Computed values

When SnGaPtBaGe (space group Aem2) is calculated with r2SCAN, the Θ<sub>D</sub> (elastic) is 247.2 K.

When GaIn<sub>2</sub>AlP<sub>3</sub>Sb (space group Pm) is calculated with PBEsol, the heat of formation is -0.24 eV/atom.

When IrBaCsH<sub>6</sub> (space group F-43m) is calculated with PBEsol, the lowest optical phonon frequency at Γ (imaginary shown as negative) is 70.53 cm-1.

When the (110) surface plane of tetragonal Nb2FePd (space group P4/mmm) (slab thickness = 7.9 Å) is calculated with HSE06 (remark: doubtful: it includes the strain energy of another functional's geometry), the surface energy per unit area is 2.22 J/m².

When Pd3Ni (space group I4/mmm) is calculated with HSE03 (remark: doubtful: the run may have ended in a false, metastable or unconverged electronic or spin state), the density of states within about 0.2 eV of the Fermi energy is 0.658 states/eV per atom, the spin polarization ratio near the Fermi energy is -70.91 % and the maximum spin magnetic moment on a single atom is 1.348 Bohr magnetons.

When YSr<sub>2</sub>S<sub>3</sub> (space group P-3m1) is calculated with PBEsol (remark: without LO-TO splitting), the highest-frequency Γ mode without LO–TO splitting is 276 cm-1.

We ran BEEF-vdW on a (11-20)-oriented surface of Cu<sub>2</sub>YMg<sub>2</sub>Ge<sub>2</sub> (space group R-3m) (t<sub>film</sub> = 10.5 Å) and found that its density of states within about 0.2 eV of the Fermi energy is 0.327 states/eV per atom.

When a substitutional Ag impurity at the Pd site (AgPd) (site 2 of 3) in Pd<sub>4</sub>ScLa<sub>2</sub>Sb<sub>3</sub> (space group P-4m2) (Ag doping level: 12.5%) is calculated with r2SCAN, the cell parameter a is 4.463 Å, the c lattice constant is 11.50 Å, the average distance from the dopant site to its 4 nearest neighbors is 2.763 Å and the lattice volume change on a per-atom basis is 0.898 %.

When the (10-10) surface of UIrAl (space group P-62m) (11.8 Å film) is calculated with MACE-MPA-0 (machine-learned potential), the surface energy per unit area is 1.65 J/m².

We ran HISS on the (110) surface of RuRhCo (space group I4mm) (9.3 Å film) (remark: doubtful: the cells may be in different spin or electronic states, so their differences needn't come from the stated change) and found that its net magnetic moment μ is 1.85 μ_B/atom.

When a neutral missing O atom (VO) in Zr<sub>2</sub>HfO (space group Pnna) (32 atoms per supercell, pure elements as reference) is calculated with MACE-MPA-0 (machine-learned potential), the E<sub>form</sub> is 5.60 eV.

When a neutral native In interstitial (In<sub>i</sub>) in In<sub>3</sub>Ru<sub>2</sub>Sc<sub>3</sub> (space group P31m) (24 atoms per supercell, pure elements as reference) is calculated with r2SCAN+D3(BJ)+SOC (remark: doubtful: it includes the strain energy of another functional's geometry), the E<sub>form</sub> is 1.28 eV.

When the (010) surface of In3Al2As4Sb (space group Imm2) (8.5 Å film) is calculated with HSE06, the VBM depth below vacuum is 5.09 eV.

When a substitutional Zn impurity at the Ga site (ZnGa) (site 6 of 8) in ordered GaP<sub>0.875</sub>As<sub>0.125</sub> (space group P3m1) (1/24 substitution) is calculated with PET-OMAD-S (machine-learned potential), the ΔE<sub>sub</sub> is 0.69 eV.

When VAl5 (space group P6322) is calculated with MACE-MPA-0 (machine-learned potential) (remark: without LO-TO splitting), the highest-frequency Γ mode without LO–TO splitting is 301 cm-1.

When the (110) surface of FeCo4Al5 (space group P4/mmm) (6.0 Å film) is calculated with PBEsol, the avg. NN distance r<sub>NN</sub> is 2.396 Å, the height difference between the highest and lowest nuclei in the film is 4.228 Å and the min. internuclear distance is 2.333 Å.

When a Ti atom occupying a Sc lattice site in monoclinic sodium hexafluoroscandate (site fraction 1/4) is calculated with HSEsol, the calculated largest gap near E<sub>F</sub> is 5.227 eV, the calculated highest occupied to lowest unoccupied eigenvalue gap is 3.259 eV, the total magnetization of the cell is 1 Bohr magnetons and the maximum spin magnetic moment on a single atom is 0.776 Bohr magnetons.

We ran optPBE-vdW on a (100)-oriented surface of Pb<sub>3</sub>S<sub>2</sub>Se (space group Immm) (t<sub>film</sub> = 8.4 Å) and found that its VBM depth below vacuum is 4.77 eV.

Measurements on undoped GeO2 (rutile, P42/mnm) find a band gap of 4.68 eV (10 K, optical absorption). We ran HSE06 on a substitutional Au impurity at the Ge site (AuGe) in rutile GeO<sub>2</sub> (1/16 substitution) and found that its calculated largest gap near E<sub>F</sub> is 2.067 eV, its calculated highest occupied to lowest unoccupied eigenvalue gap is 2.067 eV, its total magnetization of the cell is 1 Bohr magnetons and its maximum spin magnetic moment on a single atom is 0.458 Bohr magnetons.

We ran HSE06 on a (100)-oriented surface of Pu (space group Fddd) (t<sub>film</sub> = 9.6 Å) (remark: doubtful: it includes the strain energy of another functional's geometry) and found that its surface energy per unit area is 1.64 J/m².

We ran r2SCAN on CrTaP (space group P-62m) and found that its volume is 13.1 A^3/atom.

We ran HSE06 on Y6PAs5 (space group C2/m) and found that its density of states within about 0.4 eV of the Fermi energy is 0.060 states/eV per atom.

We ran HSE06 on a (101)-oriented surface of Bi<sub>2</sub>CuTi<sub>4</sub> (space group I4/mcm) (t<sub>film</sub> = 4.4 Å) and found that its density of states within about 0.2 eV of the Fermi energy is 0.708 states/eV per atom.

When a neutral missing Mn atom (VMn) in SnMnCa<sub>2</sub>Se<sub>4</sub> (space group P2/m) (32 atoms per supercell, pure elements as reference) is calculated with r2SCAN+rVV10, the E<sub>form</sub> is 2.16 eV.